With r2SCAN+rVV10, we obtain for triclinic AsBO3 [P-1] a net spin moment of 0.0 μ_B/atom.
With rev-vdW-DF2, we obtain for orthorhombic Se3SiSn [Ibam] a net spin moment of 0.0 μ_B/atom.
With r2SCAN meta-GGA, we obtain for La3InO6 [R3] a net spin moment of 0.0 μ_B/atom.
Calculations on rhombohedral HfMn8Ti2Zr [R3m] with r2SCAN meta-GGA yield a net spin moment of 0.7 μ_B/atom.
With r2SCAN meta-GGA, we obtain for tetragonal InMn4MoNbSn [P4/mmm] a net spin moment of 1.4 μ_B/atom.
Calculations on hexagonal GaN with r2SCAN+rVV10 yield a net spin moment of 0.0 μ_B/atom.
Calculations on monoclinic InMo3N5 [Cm] with r2SCAN meta-GGA yield a net spin moment of 0.0 μ_B/atom.
With r2SCAN+rVV10, we obtain for Bi2SbTe5 [P4/mmm] a net spin moment of 0.0 μ_B/atom.
Calculations on chalcopyrite P2SiZn [I-42d] with LAK yield a net spin moment of 0.0 μ_B/atom.
Calculations on cubic AlBaNbO6Sr [F-43m] with r2SCAN meta-GGA yield a net spin moment of 0.0 μ_B/atom.
Calculations on YPdPt6Al4 [P-6m2] with r2SCAN meta-GGA yield a net spin moment of 0.0 μ_B/atom.
Calculations on orthorhombic RuScSn2 [Pnnm] with r2SCAN meta-GGA yield a net spin moment of 0.0 μ_B/atom.
With r2SCAN meta-GGA, we obtain for hexagonal O3RuSr [P63/mmc] a net spin moment of 0.0 μ_B/atom. As measured, O3RuSr (orthorhombic distorted perovskite (GdFeO3 type), Pnma) has a saturation moment per atom of 0.28 μB (high-field magnetization).
With r2SCAN+U+rVV10, we obtain for orthorhombic O20Pb7Ti3 [Cmmm] a net spin moment of 0.0 μ_B/atom.
Calculations on CaMg3Zn2P4 [P-3m1] with r2SCAN meta-GGA yield a net spin moment of 0.0 μ_B/atom.
Calculations on CdGeAs2 [P-4m2] with r2SCAN meta-GGA yield a net spin moment of 0.0 μ_B/atom.